formula & space group & case & functional & remark & result & observed \\
\hline
Ca2CdSO6 & R-3 & - & B1WC & - & volume 10.9 Å³ per atom & - \\
InS & P-6m2 & - & HSE06+D3(BJ) & - & theoretical electronic band gap 1.70 eV & InS (Pnnm): band gap = 1.9 eV (single crystal, 300 K, optical measurements) \\
Ba2Cu3AgO4 & C2/m & - & r2SCAN & - & static k value 15.4 & - \\
ZrCu2In & Fm-3m & - & PBEsol & - & unit-cell edge length a 6.346 Å; crystallographic density D_x 8.658 g/cm3; mean distance to the closest neighbouring atom 2.748 Å; minimum distance from Zr to its nearest neighbors 2.748 Å; first-shell Zr bond distance (max.) 2.748 Å & a = 6.37 Å (diffraction) \\
ZnSn2 & C2/m & - & HSE06 & doubtful: the k-mesh, or the interpolation on it, may be too coarse & density of states N(E) averaged over approximately E_F ± 0.2 eV 0.364 states/eV per atom; mean Fermi velocity ⟨v_F⟩ 13.88 10⁵ m/s & - \\
BeGa2SiN4 & I-42m & - & PET-OMAD-S (machine-learned potential) & - & volume 9.8 Å³ per atom & - \\
Y2ZrP3 & I4/mmm & - & PBEsol & - & compression modulus 108 GPa & - \\
Zn5SeS3Te & Cm & - & Stillinger-Weber (force field) & - & aggregate shear-wave velocity V_S 2.728 km s⁻¹; Debye temperature from elastic constants 323.2 K & - \\
AgGaTe2 & R3m & - & r2SCAN & - & crystallographic density D_x 5.735 g/cm3; mean distance to the closest neighbouring atom 2.646 Å; unit-cell edge length a 4.477 Å; c-axis lattice parameter 21.66 Å; average distance from the Ga site to its 4 nearest neighbors 2.730 Å & AgGaTe2 (chalcopyrite, I-42d): density = 6.08 g/cm³ (298 K) \\
Ca2FeCo3Si4 & C222 & - & r2SCAN & - & crystallographic density D_x 4.745 g/cm3; mean distance to the closest neighbouring atom 2.403 Å; unit-cell edge length a 5.507 Å; b-axis length 9.813 Å; c-axis lattice parameter 5.507 Å; average bond length from Fe to its 4 closest atoms 2.235 Å & - \\
Ag4TiGeS6 & P1 & - & PBEsol & - & compression modulus 58 GPa & - \\
Rb2TaSCl5 & I4mm & - & RS-DDH & - & theoretical electronic band gap 4.83 eV & - \\
BaHfSb2O8 & C2/m & on the lattice of BaHfAs2O8 & GW (G0W0 from r2SCAN) & - & theoretical E_g (direct) 4.703 eV & - \\
WGe & P2_13 & - & PBEsol & - & lowest zone-center optical phonon frequency (negative if imaginary) 89.42 cm-1 & - \\
MgCdSeTe & R3m & - & LDA & - & directional harmonic mean hole mass ⟨1/m_h*⟩⁻¹ 0.219 m₀ & - \\
Sc4Al3InO12 & P-1 & - & PBEsol & - & aggregate shear-wave velocity V_S 4.511 km s⁻¹; Debye temperature from elastic constants 697.1 K & - \\